Computed values

formula, symmetry, system, observed, method, remark, result
rhombohedral Nb2W3Mo2, #166, "neutral W monovacancy (next to 1 Mo, 3 Nb and 4 W), 28-atom cell, chemical potentials of the pure elements", -, r²SCAN-L, doubtful: it includes the strain energy of another functional's geometry, defect formation enthalpy ΔH_f 3.99 eV
fergusonite LuNbO4, -, "substitutional Mn on the Lu site, 1 of 4 replaced", -, PBEsol, -, substitution energy 6.75 eV
monoclinic Fe2Pd2Ni5, #12, -, -, r2SCAN, -, average distance between Fe and its 12 nearest neighbours 2.561 angstrom
In4S2Se3Te, -, "neutral Se monovacancy (site 2 of 3) in a sheet, 20-atom simulation cell", -, PBEsol+D3, doubtful, CBM depth below vacuum 5.33 eV
rhombohedral IrRh2In4, #166, "(10-11) surface, d_slab = 7.7 Å", -, SCAN+rVV10, doubtful: it includes the strain energy of another functional's geometry, specific surface energy 1.54 J/m^2
tetragonal V8Cr, #139, "(101) surface, d_slab = 5.6 Å", -, PBEsol, -, electronic density of states near the Fermi level (within about 0.2 eV) 1.449 states/eV per atom
tetragonal Ti4NbN4, #87, -, -, PBEsol, -, min. optical phonon freq. at Γ (imag. as negative) 204.0 1/cm
hexagonal Sc4C2SbP, #187, "substitutional Sn on the Sb site, 1 of 4 replaced", -, r²SCAN-L, -, electronic density of states near the Fermi level (within about 0.4 eV) 0.228 states/eV per atom
Sc2CoGa, Fm-3m, "(110) surface, 9.0 Å film", -, HSE06, not the ground state, electronic density of states near the Fermi level (within about 0.2 eV) 0.259 states/eV per atom; spin polarization near the Fermi level -21.13 %; largest atomic spin magnetic moment 1.797 μB
Sn2TiO4, P42/mbc, "Ni substituting for Sn, 1 in 8", "undoped Sn2TiO4 (P42/mbc): band gap 1.5 eV (powder, surface photovoltage spectroscopy)", SCAN+rVV10, -, computed maximum gap around the Fermi energy 0.830 eV; computed gap between the highest occupied and lowest unoccupied levels 0.830 eV
tetragonal Rb2TiBrCl5, #107, -, -, r2SCAN, -, elastic Debye temperature θ_D 174.8 K
monoclinic Ge2Sb2SeTe4, #8, "(010) surface, d_slab = 5.9 Å", -, r2SCAN, -, specific surface energy 0.09 J/m^2
CoNi2, Immm, -, -, HSE06, -, net magnetization 1.14 Bohr magnetons per atom
hexagonal Ti3Pt3Ge2Si, #189, -, -, PET-OMat-S (machine-learned potential), -, heat of formation -0.81 eV atom⁻¹
NbTe4, C2/c, "Pd substituting for Nb, 1 in 6", -, PBEsol, -, computed gap between the highest occupied and lowest unoccupied levels 0.000 eV
trigonal Hf6NS, #163, "neutral Kr interstitial, 32-atom simulation cell", -, r²SCAN+D3(BJ)+SOC, -, electronic density of states near the Fermi level (within about 0.4 eV) 0.460 states/eV per atom